DFT results

When Cu2SnTe3 (Imm2) is calculated with r2SCAN+rVV10, the formation energy is -0.15 eV atom⁻¹. Measurements on Cu2SnTe3 (phase not stated) find a formation enthalpy of -118.7 kJ/mol (298 K, EMF).

We ran r2SCAN+rVV10 on CsBi2CdO6 (P2) (no spin) and found that its volume per atom is 20.7 Å^3/atom.

We ran r2SCAN+U on Na2MnO3 (C2/m) and found that its formation energy is -1.94 eV atom⁻¹.

When ScMg2H6 (I4/mmm) is calculated with GGA-PBE, the volume per atom is 9.0 Å^3/atom.

We ran r²SCAN on K2TaO3F (I4mm) and found that its density is 5.07 g cm⁻³ and its E_coh per atom is 5.65 eV atom⁻¹.

When BaRh6B4 (P6/mmm) (no spin) is calculated with r²SCAN, the shear modulus μ is 89 GPa and the E-modulus is 232 GPa.

We ran r2SCAN+U on ferric fluoride (R-3) and found that its density is 3.33 g cm⁻³. As measured, FeF3 (D0_12, R-3c) has a density of 3.52 g/cm³.

When Mn2SiO4 (Pnma) is calculated with r2SCAN+U+rVV10, the magnetic moment per atom is 0.00 μ_B/atom.

We ran r²SCAN on Zn2Mn3RuO8 (P-1) (remark: the magnetic order is undecided) and found that its site magnetic moment (max.) is 3.34 μ_B, its net magnetization is 0.23 T and its energy of the lowest non-ferromagnetic order relative to the ferromagnetic state is -23 meV per magnetic atom.

We ran HSE on CsGaBr3 (Fm-3m) and found that its calculated band gap is 1.15 eV.

When Sr2Ac6O11 (R-3m) is calculated with r²SCAN, the calculated band gap is 4.00 eV.

We ran r2SCAN linear response, mean field on NiFeO(PO4) (C2/c) (transition: Néel) and found that its mean-field Néel temperature T_N from linear-response theory is 495 K.

When TaI4Br (I4) is calculated with HSE, the calculated minimum vertical gap between the valence and conduction bands is 2.11 eV.

When TlMn3O6 (C2/m) is calculated with r2SCAN+rVV10, the formation energy is -1.72 eV atom⁻¹.

When KGd2CuS4 (Cmcm) is calculated with r²SCAN, the incompressibility is 56 GPa.

When KBa2Nb3O10 (I4mm) is calculated with r²SCAN, the formation energy is -2.94 eV atom⁻¹.

When Ba2CdAs2 (I4/mmm) is calculated with r²SCAN, the density is 4.65 g cm⁻³, the energy above the convex hull of competing phases is 119 meV atom⁻¹ and the E_coh per atom is 3.22 eV atom⁻¹.

When BaSbO3 (R-3) is calculated with HSE, the calculated band gap is 1.55 eV. When BaSbO3 (breathing-distorted cubic perovskite, Fm-3m) is measured, the smallest direct gap is 2.54 eV (powder, 300 K, diffuse reflectance spectroscopy).

When NaLiTa2S4 (P-3m1) is calculated with r²SCAN, the calculated minimum vertical gap between the valence and conduction bands is 1.68 eV.

We ran PBE0 on Ba3Mg2(CO3)4(C2O4) (C2) and found that its volume per atom is 12.8 Å^3/atom.

We ran r2SCAN+U on KPdCrF6 (Imma) and found that its formation energy is -2.52 eV atom⁻¹.

We ran r²SCAN on Ta3Ni3SiB2 (P-62m) and found that its incompressibility is 266 GPa.

We ran r2SCAN+U on manganese hexafluorozirconate (P63/mmc) and found that its density is 3.08 g cm⁻³ and its energy above the convex hull of competing phases is 43 meV atom⁻¹. Experimentally, MnZrF6 (cubic, ordered ReO3 type, Fm-3m) has a density of 3.177 g/cm³ (X-ray density).

We ran r²SCAN on Rb2Li4UO6 (P1) (no spin) and found that its volume per atom is 14.4 Å^3/atom.

We ran r²SCAN on Cr4OS5 (C2) and found that its site magnetic moment (max.) is 2.49 μ_B, its net magnetization is 0.00 T and its energy of the lowest non-ferromagnetic order relative to the ferromagnetic state is -15 meV per magnetic atom.

When CsRbO (Pnma) is calculated with HSE, the calculated band gap is 1.68 eV.

We ran r²SCAN on RuOCl2F (P42/mnm) and found that its density is 3.32 g cm⁻³, its energy above the convex hull of competing phases is 15 meV atom⁻¹ and its E_coh per atom is 3.59 eV atom⁻¹.

We ran GGA-PBE on Gd2NiCu3 (Pmc21) and found that its volume per atom is 18.0 Å^3/atom.

When NaZnP (P63/mmc) is calculated with GGA-PBE, the formation energy is -0.45 eV atom⁻¹.

We ran r2SCAN+U on MoBrF2 (I41/amd) and found that its formation energy is -2.13 eV atom⁻¹.

When Li3Fe2MoO6 (C2/m) is calculated with r²SCAN, the density is 4.88 g cm⁻³, the energy above the convex hull of competing phases is 55 meV atom⁻¹ and the E_coh per atom is 5.00 eV atom⁻¹.

We ran r²SCAN on Pd2Ga (I4/mmm) and found that its volume per atom is 14.5 Å^3/atom. Measurements on Pd2Ga (Pnma) find a volume of 14.54 Å³/atom (diffraction).